formula & space group & case & experiment & theory & remark & calculated band gap [eV] \\
\hline
Sc3CdGa2 & P4/mmm & - & - & r2SCAN+D3(BJ) & - & 0.00 \\
ordered Ga$_{0.5}$Al$_{0.5}$BSb$_{2}$ & Pmm2 & - & - & r²SCAN & doubtful: the gap is so narrow that the bands may be crossed or inverted & 0.11 \\
gallium sesquisulfide & Imm2 & biaxially strained by +1% in the (001) plane, cell otherwise fixed & unstrained Ga2S3 (Cc): band gap 3.2 eV & GW (G0W0@r2SCAN) & - & 3.03 \\
CsIS$_{2}$O & Cm & - & - & r2SCAN+D3(BJ)-ATM & - & 1.62 \\
Na$_{3}$AgAu$_{2}$F$_{6}$ & C2/m & - & - & GW (G0W0@PBEsol) & - & 3.47 \\
ordered In$_{0.8}$Al$_{0.2}$As & I$\bar{4}$m2 & - & - & r2SCAN+rVV10 & - & 0.46 \\
BaZnGe & P63/mmc & +1.6% biaxial strain in the (0001) plane & - & HSEsol & - & 0.00 \\
TaRu3RhAl3 & Amm2 & - & - & rSCAN & - & 0.00 \\
CaH4O2BrCl & Imm2 & - & - & HSE06 & - & 6.14 \\
ordered Ta$_{0.5}$Nb$_{1.5}$CAs & P3m1 & fixed TaNb$_{3}$C$_{2}$P$_{2}$ cell & - & HSE06 & - & 0.00 \\
Mg4ZnO5 & I4/mmm & - & - & DD-r2SCANH & - & 6.22 \\
Mg$_{2}$PdAl & P6$_{3}$/mmc & - & - & MS-PBEl & - & 0.00 \\
SrLaAuIn & F$\bar{4}$3m & - & - & PBEsol & - & 0.00 \\
TiSi$_{3}$C$_{4}$ & Amm2 & biaxially strained by +2% in the (001) plane, cell otherwise fixed & - & M08-SO & - & 4.90 \\
wurtzite aluminium arsenide & - & P = 3 GPa & AlAs (F-43m) at ambient pressure: band gap 2.16 eV & HSE03 & - & 2.23 \\
Al$_{4}$PtNi & P2/m & - & - & PBEsol+DMFT & - & 0.00 \\
LiNbO3-type zinc metagermanate & - & uniaxial strain ∥ [11$\bar{2}$0]: -2% & - & PBEsol & - & 1.68 \\
Sr$_{3}$AlO & Pm$\bar{3}$m & - & - & HSEsol & - & 0.00 \\
monoclinic NO2 & P21/c & at 4 GPa & - & PBEsol+D3 & - & 2.14 \\
GaAl$_{2}$NP$_{2}$ & P3m1 & (0001) in-plane biaxial strain of -1% & - & HSE06 & doubtful: the cell may not be fully relaxed & 0.81 \\
ScZrZnCd & I4/mmm & - & - & HSE06 & - & 0.00 \\
Nb2MoO8 & P1 & +1.6% biaxial strain in the (001) plane & - & HSE06 & - & 3.48 \\
La$_{2}$Ni$_{3}$Ge & P$\bar{6}$m2 & (0001) in-plane biaxial strain of -1% & - & HISS+SOC & - & 0.00 \\
silver tetrachloroaurate & C2/c & (001) in-plane biaxial strain of +1% & - & SOGGA11-X & - & 3.82 \\